Calculated properties

We ran DFT (LDA) on Bi2O2Se [I4/mmm] and found that its volume is 17.8 Å³ per atom. Experimentally, it has a volume of 18.49 Å³/atom (diffraction).
When NaSb<sub>2</sub> [#227] is calculated with DFT-r2SCAN, the volume is 30.1 Å³ per atom.
We ran Tersoff (force field) on Si<sub>2</sub>C<sub>3</sub> [#160] (at 9 GPa) (remark: doubtful: it relaxed to a cell whose proportions differ from the given one's by over 8%) and found that its volume is 9.9 Å³ per atom.
We ran DFT-PBEsol on NbMo2CN2 [P-6m2] and found that its volume is 10.2 Å³ per atom.
When InGaAs<sub>2</sub> [#8] is calculated with MACE-MPA-0 (machine-learned potential), the volume is 26.7 Å³ per atom.
We ran PET-OMat-S+D3(BJ) (machine-learned potential) on rock-salt YN [Fm-3m] (-1.6% uniaxial strain along [110]) and found that its volume is 14.2 Å³ per atom. In experiments on unstrained YN (Fm-3m), the volume is 14.50 Å³/atom (diffraction).
When SnSi<sub>2</sub>O<sub>6</sub> [#5] is calculated with DFT-PBEsol, the volume is 14.2 Å³ per atom.
We ran DFT-PBEsol on TiWRu2 [P4/mmm] (+3% biaxial strain in the (001) plane) and found that its volume is 14.7 Å³ per atom.
We ran rev-vdW-DF2 on ZrSSe [#186] (at 1 GPa) and found that its volume is 23.0 Å³ per atom.
We ran PBE+D3(BJ) on WMo2ReS8 [Pmm2, #25] (-1.5% uniaxial strain parallel to [001]) and found that its volume is 17.0 Å³ per atom.
When cubic CaTiO3 [Pm-3m] (at 8 GPa) is calculated with DFT-PBE, the volume is 11.3 Å³ per atom. As measured, CaTiO3 (Pnma) at ambient pressure has a volume of 11.17 Å³/atom (diffraction).
We ran rev-vdW-DF2 on Mo4SSe7 [Pm] and found that its volume is 20.7 Å³ per atom.
We ran DFT (LDA) on ζ′-Ag<sub>2</sub>Ga (at 3 GPa) and found that its volume is 15.5 Å³ per atom.
We ran CHGNet 0.3.0 (machine-learned potential) on Sr2Mn2O5 [Pbam] (remark: not the ground state) and found that its volume is 13.3 Å³ per atom. In experiments on it, the volume is 12.58 Å³/atom (diffraction).
We ran DFT (LDA) on Ge<sub>2</sub>SbScTe<sub>5</sub> [#156] and found that its volume is 27.2 Å³ per atom.
When W<sub>3</sub>Pd<sub>2</sub>Si<sub>4</sub> [#12] is calculated with MACE-MPA-0 (machine-learned potential), the volume is 14.1 Å³ per atom.
We ran DFT (LDA) on bcc gold (remark: doubtful) and found that its volume is 16.9 Å³ per atom. Measurements on Au (Fm-3m) find a volume of 16.96 Å³/atom (diffraction).
When GaAl<sub>5</sub>P<sub>6</sub> [#8] (+1% biaxial strain in the (100) plane) is calculated with PET-MAD-S 1.6 (machine-learned potential), the volume is 20.7 Å³ per atom.
We ran PET-OMat-S (machine-learned potential) on PbGe [#216] (+1.5% biaxial strain in the (110) plane) and found that its volume is 34.3 Å³ per atom.
When AlB5N6 [R3] (at 6 GPa) is calculated with GFN1-xTB (tight binding), the volume is 6.6 Å³ per atom.
We ran DFT-PBEsol on cubic strontium titanium oxide [#221] (+0.8% uniaxial strain along [110]) and found that its volume is 11.8 Å³ per atom. In the lab, unstrained SrTiO3 (Pm-3m) shows a volume of 11.91 Å³/atom (diffraction).
When MnSO4 [Cmcm] (spins alternating (001) planes) is calculated with DFT-r2SCAN, the volume is 12.0 Å³ per atom. Measurements on MnSO4 (Cmcm) find a volume of 12.09 Å³/atom (diffraction).
When BiTeCl (bismuth telluride chloride) [#186] is calculated with PBE+D3(BJ), the volume is 32.4 Å³ per atom.
We ran PET-OMAD-S (machine-learned potential) on 3C-elemental silver and found that its volume is 16.6 Å³ per atom. Measurements on it find a volume of 16.87 Å³/atom (diffraction).
When hawleyite (cadmium(II) sulfide) (+1.5% biaxial strain in the (110) plane) is calculated with PET-OMat-S (machine-learned potential), the volume is 26.6 Å³ per atom. When unstrained CdS (F-43m) is measured, the volume is 24.81 Å³/atom (diffraction).
We ran DFT-PBE on GeSiO<sub>4</sub> [#216] and found that its volume is 19.2 Å³ per atom.
When AuNiIn [#194] is calculated with SevenNet-l3i5 (machine-learned potential), the volume is 16.6 Å³ per atom.
We ran DFT-PBE on PrV2CSb [Cmcm] and found that its volume is 18.1 Å³ per atom.
We ran DFT-PBE on Fe<sub>3</sub>TlSe<sub>3</sub> [#176] and found that its volume is 20.8 Å³ per atom.
When SnSiGe2 [P3m1] (-2.4% uniaxial strain along [11-20]) is calculated with DFT-r2SCAN, the volume is 24.6 Å³ per atom.
We ran PET-OMat-S (machine-learned potential) on PtNiCu<sub>2</sub> [#12] and found that its volume is 12.6 Å³ per atom.
When BaMnO<sub>3</sub> (barium manganese trioxide) [#186] (+0.75% biaxial strain in the (0001) plane) is calculated with MACE-MPA-0 (machine-learned potential), the volume is 14.8 Å³ per atom. As measured, unstrained BaMnO3 (P63/mmc) has a volume of 13.03 Å³/atom (diffraction).